Task: estimate the PBEsol result for gallium bismuthide in #166.
Answer: cell volume per atom 25.4 Å³/atom

Task: estimate the PET-OMAD-S (machine-learned potential) result for Cs4PbCl6 in #167.
Answer: cell volume per atom 36.8 Å³/atom

Q: What does PBE give for CuBi in #194 (+2.4% uniaxial strain along [1-100])?
A: The cell volume per atom is 22.1 Å³/atom.

Task: estimate the PBE+D3(BJ)-ATM+SOC result for GaAl2P3 in #156.
Answer: cell volume per atom 20.3 Å³/atom

Q: What does AM05 give for ZrMoN2 in #123?
A: The cell volume per atom is 10.9 Å³/atom.

Task: estimate the PBE+D3(BJ) result for Mo2S3Te in Imm2 (+0.75% biaxial strain in the (010) plane).
Answer: cell volume per atom 19.3 Å³/atom

Q: What does r2SCAN give for MgZnAl4O8 in #8 (-1.5% biaxial strain in the (001) plane)?
A: The cell volume per atom is 9.6 Å³/atom.

Q: What does PBE+D3 give for AgZn2GaO4 in #10 (at 6 GPa)?
A: The cell volume per atom is 11.0 Å³/atom.

Q: What does rev-vdW-DF2 give for In2B3N5 in #42 (at 1 GPa)?
A: The cell volume per atom is 11.3 Å³/atom.

Q: What does PET-OMAD-S+D3(BJ) (machine-learned potential) give for HfSnS4 in #164 (-0.8% uniaxial strain along [11-20])?
A: The cell volume per atom is 20.6 Å³/atom.

Task: estimate the PBE result for TaNb4P5 in #187 (-1% biaxial strain in the (0001) plane).
Answer: cell volume per atom 15.8 Å³/atom

Q: What does PBE give for GeSi3C3Sn in #25?
A: The cell volume per atom is 13.8 Å³/atom.

Task: estimate the rev-vdW-DF2 result for ZrSSe in P3m1.
Answer: cell volume per atom 23.8 Å³/atom

Task: estimate the PET-OMat-S (machine-learned potential) result for NbN in I41md (+2% biaxial strain in the (100) plane).
Answer: cell volume per atom 11.5 Å³/atom
Experimentally, unstrained NbN (Fm-3m) has a volume of 10.57 Å³/atom (diffraction).

Task: estimate the PBE result for W2ReO9 in Cmmm.
Answer: cell volume per atom 15.3 Å³/atom

Q: What does SevenNet-l3i5 (machine-learned potential) give for D023 zirconium trialuminide in #139 (-1% biaxial strain in the (001) plane)?
A: The cell volume per atom is 17.3 Å³/atom.
As measured, unstrained ZrAl3 (I4/mmm) has a volume of 17.26 Å³/atom (diffraction).